KSbCl2F2 [C2/c, #15] | r2SCAN+rVV10 | volume per atom: 25.8 Å³ per atom
Ca3Rh2O6 [C2/m, #12] | HSE06 | calculated min. direct gap: 3.43 eV
CuAsP [P2_1/c, #14] | r²SCAN (remark: without LO-TO splitting) | maximum zone-center phonon frequency (no LO-TO splitting): 472 cm^-1
CuHgSi3As5 [P1] | r²SCAN | maximum eigenvalue of the hole effective-mass tensor: 1.67 m0 | separation ΔE between the top valence band and the next lower band at the hole band edge: 0.22 eV | minimum energy separation to the next conduction band for states near the CBM: 1.06 eV | minimum energy spacing between the highest and second-highest valence bands near the band edge: 0.15 eV | larger of the average electron and hole effective masses: 0.28 m0
Ba2HgAs2 [Ibam] | an independent-particle absorption spectrum (r2SCAN+rVV10, shifted to HSE06's gap) (remark: by direct transitions alone, 0.42 eV above the indirect gap) | absorption onset (α = 1 μm⁻¹): 1.25 eV
GaSeBr4Cl3 [R3m, #160] | r2SCAN+D4 | net magnetization: 0.00 μ_B/atom
ZrTaTe6 [P2_1/m, #11] | r2SCAN+rVV10, from the Fermi surface | mean plasma energy ħω_p: 4.10 eV
CsRb2AlF6 [P21/m] | r²SCAN | mass density: 4.13 g/cm^3 | signed distance to the hull of all other phases (positive above): 6 meV atom⁻¹ | E_coh: 4.53 eV/atom
NaMgBO3 [C2/c, #15] | PBEsol (remark: without LO-TO splitting) | maximum zone-center phonon frequency (no LO-TO splitting): 1249 cm^-1
Rb3AuGe4 [Pmmn, #59] | HSE06 | volume per atom: 33.9 Å³ per atom [experimental value: volume 32.68 Å³/atom (diffraction)]
Na2Ca2N [R-3m, #166] | optB86b-vdW | net magnetization: 0.00 μ_B/atom
hexagonal La2O3 | r²SCAN | maximum eigenvalue of the hole effective-mass tensor: 4.37 m0 | separation ΔE between the top valence band and the next lower band at the hole band edge: 0.37 eV | minimum energy separation to the next conduction band for states near the CBM: 0.80 eV | minimum energy spacing between the highest and second-highest valence bands near the band edge: 0.08 eV
Li3MgF2 [R-3m, #166] | r2SCAN+rVV10 | spectral width of the hyperbolic region: 3.24 eV | chroma √(a*² + b*²): 2 | lightness L*: 79 | a*: 1 | CIE 1976 colour parameter b*: -2 | smallest eigenvalue of the plasma frequency tensor: 0.98 eV
Li3Fe2O5 [Immm] | r²SCAN | volume per atom: 8.4 Å³ per atom
LaCoNiAl5 [Imm2, #44] | r²SCAN | phonon-limited electrical resistivity at 300 K in the lowest-resistivity direction: 12.58 uOhm cm | resistivity anisotropy ρ_max/ρ_min: 1.91 | electrical resistivity due to phonon scattering at 77 K, calculated with Ziman's formula and the r2SCAN functional: 2.13 uOhm cm | temperature coefficient of the phonon-limited resistivity at 300 K in r2SCAN: 0.381 % per K | τ_Drude (300 K, r2SCAN): 16.0 fs | intraband plasma energy at the r2SCAN level: 4.26 eV
BaAuSeF [Cmme, #67] | r2SCAN+rVV10 | net magnetization: 0.00 μ_B/atom
B2 FeSi | r²SCAN | volume per atom: 10.1 Å³ per atom
CaRuSn [P4/nmm, #129] | r2SCAN+rVV10 | formation energy per atom: -0.45 eV/atom
LaCd3N3 [P63/m] | HSE06 | net magnetization: 0.00 μ_B/atom
BaBe2Cl6 [C2, #5] | r2SCAN+rVV10 | net magnetization: 0.00 μ_B/atom
Ba3Ag2Te4 [Cm] | DD-RSH-CAM with spin-orbit coupling | calculated E_g^dir − E_g (DD-RSH-CAM): 0.15 eV
Na2MgSiS4 [I-42m] | r2SCAN, of the electrons alone, at long wavelengths | refractive index (RI): 2.051 | birefringence Δn: 0.097
LuTiN2 [R-3m, #166] | PBEsol, at 300 K with vibrations | atomic volume at 300 K with phonon contributions (PBEsol): 11.04 Å³ per atom
Li3FeF6 [C2, #5] | r2SCAN+U | maximum local moment m_max: 4.08 Bohr magnetons | magnetization: 0.00 T | magnetic energy difference ΔE = E_other − E_FM (lowest-energy other order): -1 meV per magnetic atom
CaRh2B2 [Fddd, #70] | r²SCAN | solar absorptance α_s (flat surface): 50 % | localised surface plasmon Q factor (−ε_1/ε_2) for 633 nm light: 0.00 | reflectance (633 nm): 47 % | visible light transmission (VLT) at 10 nm film thickness: 23 % | variation of reflectance R with polarisation at 633 nm: 10 points | median-to-maximum ratio of the plasma frequencies along the three principal axes: 0.96
NaAuTe [Pnma, #62] | r2SCAN, of the electrons alone, at long wavelengths | refractive index (RI): 2.533 | birefringence Δn: 0.701
Li2TiWO6 [R3, #146] | HSE06 | calculated electronic band gap: 5.22 eV
vacancy-ordered double perovskite Cs2TeBr6 | HSE06 | calculated electronic band gap: 2.51 eV [experimental value: optical gap 2.68 eV (powder, UV-visible absorption)]
Sr2SiS3F2 [Pnma, #62] | HSE06 | calculated electronic band gap: 4.48 eV
NbCoB [Pnma, #62] | r²SCAN (remark: the magnetic order is undecided) | net magnetization: 0.12 μ_B/atom
Sr4NiAu [P2_1/c, #14] | r²SCAN | energy width ΔE of the transparent range above the lowest plasmon resonance: 0.00 eV | spectral width of the hyperbolic region: 0.00 eV | chroma √(a*² + b*²): 5 | lightness L*: 79 | a*: 1 | CIE 1976 colour parameter b*: 5
Na2TeO3 [P2_1/c, #14] | G0W0@r2SCAN | calculated minimum direct gap minus fundamental gap from G0W0, excluding exciton binding: 0.05 eV